Simulation summary

| Formula | Symmetry | System | Method | Remark | Highest-frequency Γ mode without LO–TO splitting [cm⁻¹] | measured |
|---|---|---|---|---|---|---|
| rhombohedral Mg₂SiGeSe₆ | #146 | - | r2SCAN | without LO-TO splitting | 336 | - |
| Be2SSe | P-4m2 | at 3 GPa | SOGGA | without LO-TO splitting | 656 | - |
| orthorhombic SiS₂ | #58 | - | PBEsol | without LO-TO splitting | 507 | SiS2 (bulk chain structure of edge-sharing tetrahedra, Ibam): highest zone-centre phonon 630 cm⁻¹ (Raman) |
| hexagonal LaScGa₄ | #191 | - | SevenNet-0 (machine-learned potential) | without LO-TO splitting | 188 | - |
| HfTiSi4C6 | Cm | - | r2SCAN | without LO-TO splitting | 808 | - |
| monoclinic MgCd₂HgTe₄ | #10 | - | PBEsol | without LO-TO splitting | 194 | - |
| tetragonal Ca₃AgIn₂ | #123 | - | PBEsol | without LO-TO splitting | 178 | - |
| tetragonal Hf₂Ge | #140 | -2% biaxial strain in the (001) plane | PET-OMat-S (machine-learned potential) | without LO-TO splitting | 247 | - |
| tetragonal La₄PdAg₃ | #123 | - | PBEsol | without LO-TO splitting | 108 | - |
| hexagonal Ca₂NCl | #194 | - | r2SCAN | without LO-TO splitting | 521 | - |
| NiAs-type IrSn | #194 | - | PBEsol | without LO-TO splitting | 177 | - |
| trigonal Ge₂Sn₃S₇Se₃ | #156 | - | r2SCAN+D3(BJ) | without LO-TO splitting | 371 | - |
| hexagonal Al₂InP₃ | #182 | - | HSE06 | without LO-TO splitting | 361 | - |
| YZrIr2Al | I-4m2 | +2.4% uniaxial strain along [001], other dimensions held | r2SCAN | without LO-TO splitting | 331 | - |
| MgGeN2 | R3m | - | PET-OMat-S (machine-learned potential) | without LO-TO splitting | 784 | - |
| monoclinic ordered Ga₀.₅Al₀.₅Sb | #12 | - | PET-OMat-S+D3(BJ) (machine-learned potential) | without LO-TO splitting | 326 | - |